Computed values

According to r²SCAN, Al2Mn3O8 (P-1) has a V/N of 10 Å³ per atom.

According to r²SCAN, Co2SrP2N (I4/mmm) has a V/N of 13 Å³ per atom.

At the r²SCAN level, TlAg(CN)2 (P4/mmm) shows a V/N of 21 Å³ per atom.

At the r²SCAN level, tetragonal YOCl (P4/nmm) shows a V/N of 17 Å³ per atom. As measured, YOCl (P4/nmm) has a volume of 16.75 Å³/atom (diffraction).

According to r²SCAN+U, CrCs2F5 (P4/mmm) has a V/N of 22 Å³ per atom.

At the r²SCAN+rVV10 level, Cs2MgFeC6N6 (Fm-3m) shows a V/N of 17 Å³ per atom.

According to GGA-PBE, ice XI (H2O) has a V/N of 10 Å³ per atom. In the lab, it shows a volume of 10.72 Å³/atom (diffraction).

At the r²SCAN+rVV10 level, Mg2Rb3Cl2F9 (I4/mmm) shows a V/N of 16 Å³ per atom.

According to r²SCAN+D4, alpha-P4S4 (C2/c) has a V/N of 23 Å³ per atom. Experiment gives it a volume of 23.57 Å³/atom (diffraction).

According to r²SCAN, TlLaCa2 (P4/mmm) has a V/N of 33 Å³ per atom.

According to HSE, Gd3RbO4F2 (P21/m) has a V/N of 16 Å³ per atom.

According to r²SCAN, barite-type BeBaF4 has a V/N of 14 Å³ per atom. Experiment gives it a volume of 13.59 Å³/atom (diffraction).

At the r²SCAN level, NiTbSb (P63/mmc) shows a V/N of 21 Å³ per atom. As measured, NiTbSb (F-43m) has a volume of 21.11 Å³/atom (diffraction).

At the r²SCAN level, Sn4AuNa4Cs (I-4) shows a V/N of 34 Å³ per atom.

At the r²SCAN level, NiYBa8 (P-3m1) shows a V/N of 55 Å³ per atom.

At the r²SCAN level, Tm4SiN3 (P63/mmc) shows a V/N of 16 Å³ per atom.